Calculated properties

Crystal, Symmetry, Functional, V/N [Å³ per atom], experiment
monoclinic Sr2Pd2Si3Ge3, C2, PET-MAD-S 1.6 (machine-learned potential), 19.5, -
monoclinic ZrCrTa2C4 (zirconium chromium tantalum carbide), C2/m, DFT-HSE06, 11.2, -
orthorhombic Ba5P4 (barium phosphide), Cmce, DFT-r2SCAN, 32.9, Ba5P4 (Pnma): volume 32.10 Å³/atom (diffraction)
orthorhombic CsHg2GaSe4 (cesium mercury gallium selenide), I222, DFT-HSE06, 34.2, -